{"formula": "Pd2USi2", "sg": "I4/mmm, No. 139", "xc": "r²SCAN-L", "magnetization M [μB per atom]": 0.0}
{"formula": "V2HfTe4", "sg": "C2/m, No. 12", "xc": "PBEsol", "remark": "not the ground state", "magnetization M [μB per atom]": 0.6}
{"formula": "Ni8Pt2Co", "sg": "C2/m, No. 12", "case": "-1% biaxial strain parallel to (010)", "xc": "HSE06", "magnetization M [μB per atom]": 0.9}
{"formula": "Pt3Co", "sg": "P4/nmm, No. 129", "experiment": "Co0.25Pt0.75 (Pm-3m): saturation moment per atom = 0.7 μB", "xc": "PBEsol+SOC", "magnetization M [μB per atom]": 0.5}
{"formula": "NpAsTe", "sg": "P4/nmm, No. 129", "case": "ε_[001] = +3%, uniaxial", "xc": "HSE06", "magnetization M [μB per atom]": 1.2}
{"formula": "Sn3VSe8", "sg": "P-3m1, No. 164", "xc": "r²SCAN", "magnetization M [μB per atom]": 0.1}
{"formula": "MnPtZn2", "sg": "I4/mmm", "case": "at 3 GPa", "xc": "LDA", "magnetization M [μB per atom]": 0.9}
{"formula": "ZnNiO2", "sg": "Pmmm", "xc": "LDA+U", "magnetization M [μB per atom]": 0.0}